formula & space group & case & functional & remark & calculated E$_g$ (direct) [eV] & expt. \\
\hline
rhombohedral NaScPb$_2$O$_6$ & R3 & under biaxial strain of +1% in the (10$\bar{1}$0) plane & HSE12s & - & 2.011 & - \\
RbAlTe2 & C2/c & on the lattice of CsAlTe2 & hybrid DFT (HSE06) & - & 2.939 & - \\
vacancy-ordered double perovskite Rb$_2$SnCl$_6$ & - & - & DD-PBE0 & - & 5.641 & optical gap 4.42 eV (powder, diffuse reflectance) \\
cubic Na$_2$PdH$_6$ & Fm$\bar{3}$m & - & DD-r²SCANH & - & 5.974 & - \\
monoclinic Hf$_2$PtSe$_3$STe$_2$ & Cm & - & DFT-LDA & doubtful: the gap is so narrow that the bands may be crossed or inverted & 0.269 & - \\
3R-WS$_2$ & - & +1% strain applied along the [11$\bar{2}$0] axis & DFT-LDA & - & 1.760 & unstrained WS2 (3R, R3m): smallest direct gap 2.06 eV (77 K, A exciton transition energy, exciton binding not added) \\
tetragonal CaNbNO$_2$ & P4mm & - & DD-RSH-CAM & - & 4.211 & - \\
triclinic HgGaBr$_4$ & P$\bar{1}$ & - & r²SCAN+D3(BJ) & - & 2.909 & - \\
triclinic AgZn$_3$InS$_5$ & P1 & at a pressure of 4 GPa & DSH & - & 3.127 & - \\
monoclinic Cu$_2$HgGeSSe$_3$ & Cm & at a pressure of 2 GPa & r²SCAN0 & - & 1.653 & - \\
K3HCl2 & P-3m1 & - & DSH & - & 7.573 & - \\
Ga4AlSb5 & I-4 & - & DFT-LDA & - & 0.381 & Al0.2Ga0.8Sb (alloy, F-43m): band gap 0.94 eV (300 K, cast ingot, p-type 8.6e17 to 2.8e18 cm-3, optical) \\
trigonal HgZn$_3$STe$_3$ & P3m1 & under biaxial strain of +2.4% in the (10$\bar{1}$0) plane & revPBE0 & doubtful & 1.062 & - \\
tetragonal Zn$_3$TeN$_4$ & I$\bar{4}$2m & - & DFT-LDA & - & 0.515 & - \\
rhombohedral Pb$_3$SnS$_4$ & R$\bar{3}$m & at a pressure of 4 GPa & PBEsol0+SOC & doubtful: the k-mesh, or the interpolation on it, may be too coarse & 0.659 & - \\
tetragonal AuBSe$_2$ & I$\bar{4}$2d & - & DFT-LDA & - & 0.493 & - \\
orthorhombic Cd$_2$Mg$_2$S$_3$Se & Pmm2 & at a pressure of 2 GPa & sX-LDA & - & 2.443 & - \\
orthorhombic ordered Al$_{0.4}$Ga$_{0.6}$N & Imm2 & - & TASK & - & 3.794 & Al0.4Ga0.6N (alloy, wurtzite, P63mc): band gap 4.22 eV (film, 295 K, optical transmission) \\
orthorhombic ordered Mg$_{0.5}$Zn$_{0.5}$O & Cmmm & under biaxial strain of +0.5% in the (001) plane & revPBE0 & - & 4.561 & Mg0.5Zn0.5O (alloy, P63mc): band gap 4.5 eV (film) \\
monoclinic Sb$_2$O$_3$ & P2$_1$/c & under biaxial strain of -3.6% in the (010) plane & rVV10 & - & 2.473 & unstrained Sb2O3 (Pccn): band gap 3.32 eV (powder, UV-Vis diffuse reflectance) \\
monoclinic Cs$_2$TiCl$_4$Br$_2$ & C2/m & fixed Cs$_2$HfCl$_4$Br$_2$ cell & DD-RSH-CAM+SOC & - & 4.981 & - \\
InAl2As2Sb & Pm & - & DFT (r2SCAN) & - & 0.640 & - \\
KNaAg2C4N4 & P2/m & at 6 GPa & hybrid DFT (HSE06) & - & 3.847 & - \\
orthorhombic ordered Rb$_{0.5}$Li$_{0.5}$I & Cmcm & - & DFT (PBEsol) & - & 3.748 & - \\
K2HgSiSe4 & I-42m & -1.2% uniaxial strain along [001] & M11 & - & 7.277 & - \\
trigonal CsInW$_2$O$_8$ & P$\bar{3}$m1 & under biaxial strain of -1% in the (10$\bar{1}$0) plane & GAM & - & 4.733 & - \\
half-Heusler TiPtGe & F$\bar{4}$3m & - & RS-DDH & - & 2.158 & - \\
hexagonal ScAl$_2$N$_3$ & P$\bar{6}$m2 & +1.5% [1$\bar{1}$00] uniaxial strain, lateral dimensions fixed & rSCAN & - & 2.964 & - \\
rhombohedral Cs$_4$BeBi$_2$ & R$\bar{3}$m & - & DD-RSH-CAM & - & 1.817 & - \\
rhombohedral ordered Si$_{0.5}$Ge$_{0.5}$ & R$\bar{3}$m & - & DFT (r2SCAN) & - & 1.001 & - \\
orthorhombic ordered BaS$_{0.25}$Se$_{0.75}$ & Cmmm & - & B3PW91 & - & 3.303 & - \\
orthorhombic YIn$_2$GaN$_4$ & Pmm2 & - & DD-PBE0 & - & 1.774 & - \\